Computed values

crystal & space group & system & functional & volume per atom [Å³ per atom] & expt. \\
\hline
HfPt2Sn & Fm-3m & - & DFT-PBEsol & 18 & - \\
YSeF & R-3m & - & DFT-r2SCAN & 22 & YSeF (Pnma): volume 21.28 Å³/atom (diffraction) \\
Cu2TaTi & Pmmm & - & PET-OMat-S (machine-learned potential) & 15 & - \\
BeTe & F-43m & uniaxial strain ε = -0.5% along [111] & GFN1-xTB (tight binding) & 21 & - \\
γ-VH2 & Fm-3m & - & vdW-DF-cx & 6 & volume 6.49 Å³/atom (diffraction) \\
InCuPt2 & P4/mmm & - & MACE-MPA-0 (machine-learned potential) & 16 & - \\
W2TaTi & Cmm2 & - & DFT-PBEsol & 16 & - \\
ZnSnS2 & P-4m2 & - & PET-OMat-S (machine-learned potential) & 26 & - \\
zinc-blende ZnS & - & uniaxial strain ε = -2.4% along [111] & PET-OMAD-S (machine-learned potential) & 19 & unstrained ZnS (F-43m): volume 19.09 Å³/atom (diffraction) \\
AlBPSb & P3m1 & - & LAK & 20 & - \\
AlP3N4 & P-43m & - & vdW-DF & 13 & - \\
TiZr2HfN4 & I-4m2 & - & DFT-PBEsol & 11 & - \\
B1 ZrC & - & - & DFT-r2SCAN & 13 & volume 12.98 Å³/atom (298 K, diffraction) \\
rock-salt TiC & Fm-3m & - & DFT-PBEsol & 10 & volume 10.13 Å³/atom (diffraction) \\
Ti & P6/mmm & at 3 GPa & LAK & 17 & Ti (P63/mmc) at ambient pressure: volume 17.66 Å³/atom (diffraction) \\
B2 AuY & Pm-3m & - & DFT-PBE & 23 & volume 22.54 Å³/atom (diffraction) \\